At the MACE-MPA-0 (machine-learned potential) level, TaWTiN3 [P-6] shows a softest optical mode frequency at q = 0 (negative if unstable) of 80.18 cm^-1.

According to r2SCAN+rVV10+SOC, ordered Ta0.5Nb0.5N [P-6] has a ΔE_f of -1.4 eV/atom.

According to RPBE, Cu2CdSiSe4 [I-4] (+2.4% equibiaxial strain in (001), other strain components zero) has a m_h* (harmonic average over directions) of 0.266 m_e.

At the BLYP level, Si5C3Ge2 [I-4m2] (at 3 GPa) shows an electronic density of states near the Fermi level (within about 0.2 eV) of 0.162 states/eV per atom.

According to AM05, Li2BiH5 [I4/m] has a ΔE_f of 0.1 eV/atom.

According to r²SCAN, LuCoGa5 [P4/mmm] (remark: doubtful: it includes the strain energy of another functional's geometry) has a ΔE_f of -0.4 eV/atom.

According to LAK, ZrFe4Al8 [I4/mmm] (ferromagnetic (101) planes stacked antiferromagnetically) has a magnetization M of 0.0 μB per atom.

According to SevenNet-0 (machine-learned potential), B1 KBr has a cell volume per atom of 38 A^3/atom. Measurements on it find a volume of 35.69 Å³/atom (diffraction).

According to r2SCAN+D3(BJ), AlB3N3Sb [Pmm2] (remark: doubtful: it includes the strain energy of another functional's geometry) has a ΔE_f of -0.2 eV/atom.

According to PBEsol, Ge2Sb2Te5 [Cm] has a minimum first-shell distance around Ge of 2.741 Å and a longest Ge–X distance (X = first-shell neighbor) of 3.213 Å.

At the PBE+D3(BJ) level, WReSe4 [Cm] (+1.6% (100) biaxial strain) shows an electronic density of states near the Fermi level (within about 0.2 eV) of 0.423 states/eV per atom, a strain energy of 5.306 meV/atom and an average in-plane stress (tensile positive) of 2.544 GPa.

According to rev-vdW-DF2, SnCd3Se2Te2 [P4mm] (under uniaxial strain of +0.8% in the [110] direction) has a mean transverse normal strain of -0.189 %.

At the LDA level, Sc3Ga2AlN6 [Cm] shows a calculated lowest direct bandgap of 2.177 eV.

At the LDA level, ordered Ga0.25Al0.75Sb [P-4m2] (at a pressure of 2 GPa) shows a m_h* (harmonic average over directions) of 0.155 m_e.

At the MACE-MPA-0 (machine-learned potential) level, SnMg3Hf4O12 [Im-3] shows a softest optical mode frequency at q = 0 (negative if unstable) of -120.2 cm^-1.

According to PET-MAD-S 1.6+D3(BJ) (machine-learned potential), Sb2Te3 [R-3m] (-3% (0001) biaxial strain) has a cell volume per atom of 32 A^3/atom. In the lab, unstrained Sb2Te3 (R-3m) shows a volume of 31.24 Å³/atom (diffraction).